First-principles data

tetragonal Ag1 Sn3 Sr1 (space group I4mm) by optB88-vdW (remark: doubtful: it includes the strain energy of another functional's geometry) → heat of formation -0.3 eV per atom
trigonal Al1 Bi1 Cs1 H1 (space group P3m1) by r2SCAN meta-GGA → theoretical bandgap 0.9 eV
hexagonal Mg3 Pd1 Si2 Y3 (space group P-62m) by optB86b-vdW → electronic density of states near the Fermi level (within about 0.2 eV) 0.409 states/eV per atom
1T-niobium ditelluride by HSE12 → theoretical bandgap 0.0 eV; vs experiment: NbTe2 (phase not stated): band gap = 0 eV (metallic, no gap)
tetragonal Ti1 Zn1 (space group P4/mmm) by PBEsol+SOC → magnetic moment 0.1 μB per atom
MnAl4 (space group Im-3m) by DFT-LDA → electronic density of states near the Fermi level (within about 0.4 eV) 0.639 states/eV per atom, maximum local spin moment 0.736 μB
tetragonal In2 Lu5 Ru4 Y1 (space group I4/mmm) by DFT (PBEsol) → average volume per atom 20 Å³/atom
Ta8Hg (space group I4/mmm) by DFT (PBEsol) → average volume per atom 18 Å³/atom
rhombohedral As3 Sb1 Se2 Te4 (space group R3m) by evGW0@r2SCAN (remark: doubtful) → theoretical minimum direct band gap 0.358 eV
tetragonal Ag1 As1 Ba2 O6 (space group I4/m) by SevenNet-l3i5 (machine-learned potential) (remark: doubtful: it relaxed to a cell whose proportions differ from the given one's by over 8%) → VRH shear modulus G 44.82 GPa, Young's modulus E in the Hill approximation 119.1 GPa, polycrystalline Poisson's ratio ν (Hill average) 0.328, polycrystalline longitudinal elastic wave velocity vl 5.162 km/s, vt (polycrystal) 2.611 km/s, Debye temperature from elastic constants 361.8 K
Rb4TlF5 (space group I4) by LMBJ (remark: doubtful) → reciprocal of the direction-averaged inverse hole effective mass 2.215 m0
trigonal Al1 N3 P1 Sb3 (space group P3m1) by DFT-LDA (remark: doubtful: it relaxed to a cell whose proportions differ from the given one's by over 8%; without LO-TO splitting) → ω_max(Γ) 630 cm-1
stannite copper cadmium germanium selenide (space group I-42m) by AM05 → wavenumber of the lowest-lying optical phonon at the Brillouin zone centre (negative if imaginary) 45.88 cm-1
HfRhNiCu (space group Pmmm) by OFR2 → heat of formation -0.6 eV per atom
cubic O1 Sc1 Zr3 (space group Pm-3m) by r2SCAN meta-GGA → cell length a 4.550 angstrom, density 5.899 g/cm^3, mean nearest-neighbour distance 2.464 angstrom
monoclinic K1 Li2 S1 Sb1 Se3 (space group Cm) by r2SCAN meta-GGA → heat of formation -1.0 eV per atom
monoclinic selenium (space group C2/m), under 2 GPa by PET-OMat-S+D3(BJ) (machine-learned potential) → average volume per atom 24 Å³/atom; vs experiment: Se (P21/c) at ambient pressure: volume = 30.28 Å³/atom (diffraction)
Rb3NbSe4 (space group I-43m) by PET-OMat-S (machine-learned potential) → average volume per atom 38 Å³/atom
trigonal As2 Au2 Ca1 La1 (space group P-3m1) by SevenNet-0 (machine-learned potential) → average volume per atom 24 Å³/atom
tetragonal Ag1 Al1 Cd2 S4 (space group I-42m) by AM05 → theoretical minimum direct band gap 1.371 eV
cubic Cu4 Mg1 Y1 (space group F-43m) by rSCAN → average volume per atom 15 Å³/atom
cubic Au1 Ti1 Zn2 (space group F-43m) by PBEsol+DMFT → max. long-lived d moment (PM state) 0.242 μB, highest instantaneous on-site magnetic moment of the d electrons 1.751 μB, quasiparticle mass renormalization 1.210
rhombohedral calcium cyanamide (space group R-3m) by PET-OMat-S (machine-learned potential) → heat of formation -1.0 eV per atom; vs experiment: formation enthalpy = -350.6 kJ/mol (F5_1, 298 K)
trigonal Al2 In2 N1 P3 (space group P3m1) by GFN1-xTB (tight binding) (remark: without LO-TO splitting) → ω_max(Γ) 427 cm-1